{"formula": "marcasite-type RuP2", "sg": "Pnnm", "xc": "PBE", "D_calc [g/cm3]": 6.139, "mean nearest-neighbour distance [angstrom]": 2.287, "lattice parameter along the a axis [angstrom]": 5.140, "lattice constant b [angstrom]": 5.920, "unit-cell parameter c [angstrom]": 2.899, "⟨d⟩ from the P site to its 4 NNs [angstrom]": 2.344, "observed": "density 6.261 g/cm³ (x-ray), a = 5.117, b = 5.891, c = 2.871 Å (diffraction, on the paper's own axes)"}
{"formula": "GaInO3", "sg": "R-3", "xc": "PBE", "D_calc [g/cm3]": 6.642, "mean nearest-neighbour distance [angstrom]": 2.013, "lattice parameter along the a axis [angstrom]": 5.305, "unit-cell parameter c [angstrom]": 14.31, "⟨d⟩ from the In site to its 6 NNs [angstrom]": 2.220}